| formula | space group | case | method | remark | electron effective mass [electron masses] | experiment |
|---|---|---|---|---|---|---|
| Mg3Cd3Zn2O8 | Pmm2 | -1.5% biaxial strain in the (001) plane | r2SCAN | - | 0.24 | - |
| w-BN | P6<sub>3</sub>mc | +0.75% biaxial strain in the (0001) plane | PBE | - | 0.42 | - |
| defect chalcopyrite CdGa<sub>2</sub>S<sub>4</sub> | I-4 | - | PBE | - | 0.21 | electron mass = 0.21 m_e (single crystal, along c, 10 K, analysis of measured exciton spectra) |
| monoclinic In₃TeSeS | Cm, no. 8 | at 1.5 GPa | r²SCAN+D3(BJ) | - | 0.15 | - |
| Sn<sub>3</sub>S<sub>4</sub>Se<sub>2</sub> | Cm | -2.25% biaxial strain in the (001) plane, other dimensions held | r²SCAN+D3(BJ) | doubtful | 0.36 | - |
| InGa3O6 | R3 | -2% biaxial strain in the (0001) plane | PBEsol | - | 0.21 | - |
| In4SeS3 | P-3m1 | +1% biaxial strain in the (0001) plane | PBE+D3(BJ) | - | 0.11 | - |
| Pb₃SSeTe | No. 156 | - | WC | doubtful: the gap is so narrow that the bands may be inverted | 0.11 | - |
| HfPtS<sub>4</sub> | P2/m | -3% uniaxial strain along [001] | revTPSS | - | 0.43 | - |
| ordered Sn<sub>0.5</sub>Si<sub>0.5</sub>Se<sub>2</sub> | C2 | - | PBEsol | - | 0.37 | - |
| MgZrTiO<sub>5</sub> | Amm2 | +1.5% shear strain between [100] and [010] | PBEsol | doubtful | 2.84 | - |
| HfTiSn<sub>2</sub>O<sub>8</sub> | P3m1 | +1.5% uniaxial strain along [0001] | PBE | doubtful | 2.40 | - |
| ordered Si<sub>0.625</sub>Ge<sub>0.375</sub> | P-43m | +2.4% biaxial strain in the (111) plane | GLLB-SC | doubtful | 0.33 | - |
| HgZn<sub>4</sub>Se<sub>4</sub>Te | Imm2 | -1.2% biaxial strain in the (001) plane | PBE | - | 0.05 | - |
| cubic BaZrO<sub>3</sub> | - | - | PBE | - | 0.50 | - |
| Ta<sub>3</sub>SbN<sub>4</sub>O<sub>4</sub> | Cm | - | PBEsol | - | 1.58 | - |
| SrAl2ZrO6 | P4/mmm | - | r2SCAN | - | 0.65 | - |
| Si2CO6 | C2 | - | PBE | - | 0.53 | - |
| BaMoS<sub>4</sub> | I4<sub>1</sub>/a | - | PBEsol | - | 1.48 | - |
| SnZnO<sub>2</sub> | P4mm | - | vdW-DF | - | 0.38 | - |
| cubic PbHfO<sub>3</sub> | Pm-3m | - | TASK | - | 0.32 | - |
| MgPbO2 | P4/nmm | - | rev-vdW-DF2 | - | 0.40 | - |
| β-GaSe | - | +2.4% biaxial strain in the (0001) plane, other dimensions held | PBEsol+D3(BJ) | doubtful: the gap is so narrow that the bands may be inverted | 0.07 | unstrained GaSe (hexagonal, P63/mmc): electron mass = 1.6 m_e (along c) |
| wurtzite BP | P63mc | - | PBE | - | 0.35 | BP (zincblende, F-43m): electron mass = 0.67 m_e (300 K) |
| β-SnS | Cmcm | +2.4% uniaxial strain along [001] | mBJ | - | 0.24 | unstrained SnS (Pnma): electron mass = 0.45 m_e (density-of-states, approximate) |
| Zr3TiO8 | Amm2 | -0.5% uniaxial strain along [100] | PBE | doubtful | 2.46 | - |
| Sc3In2N5 | R-3m | +0.8% biaxial strain in the (0001) plane | PBEsol | doubtful: the differences between the cells may be largely numerical noise or rounding | 0.37 | - |
| YInGa2O6 | P-3m1 | +1.5% biaxial strain in the (0001) plane | LDA | - | 0.29 | - |
| HfGeN2 | C2/m | - | PBE | - | 0.58 | - |
| SnGeSi<sub>2</sub>O<sub>8</sub> | Imm2 | +2% biaxial strain in the (010) plane | r2SCAN | - | 0.30 | - |
| In2Ge2O7 | Fd-3m | - | GLLB-SC | - | 0.25 | - |
| GaAl<sub>2</sub>PAs<sub>2</sub> | P3m1 | - | r2SCAN | - | 0.34 | - |